Task: estimate the PET-OMat-S (machine-learned potential) result for TiVCr₂N₄ in Pmm2, orthorhombic (under 4.5 GPa pressure).
Answer: V/N 8.7 Å³ per atom

Q: What does r2SCAN meta-GGA give for Ir₂PtNi in I4̄m2, tetragonal?
A: The V/N is 13.6 Å³ per atom.

Task: estimate the PET-OMat-S (machine-learned potential) result for CrCu₄Rh₂Pd in P4̄m2, tetragonal.
Answer: V/N 13.0 Å³ per atom

Task: estimate the r2SCAN+SOC result for rock-salt GeS in Fm-3m.
Answer: V/N 19.6 Å³ per atom
As measured, GeS (Pnma) has a volume of 20.48 Å³/atom (diffraction).

Q: What does rev-vdW-DF2 give for HfSSe in P6₃mc, hexagonal?
A: The V/N is 23.7 Å³ per atom.

Task: estimate the r2SCAN meta-GGA result for K₂NaHfOF₅ in I4mm, tetragonal.
Answer: V/N 15.4 Å³ per atom

Task: estimate the r2SCAN meta-GGA result for Al₅AgSeS₇ in R3m, rhombohedral.
Answer: V/N 18.9 Å³ per atom

Task: estimate the r2SCAN meta-GGA result for CrMn₃Ni₂ in Amm2, orthorhombic (under 12 GPa pressure).
Answer: V/N 10.1 Å³ per atom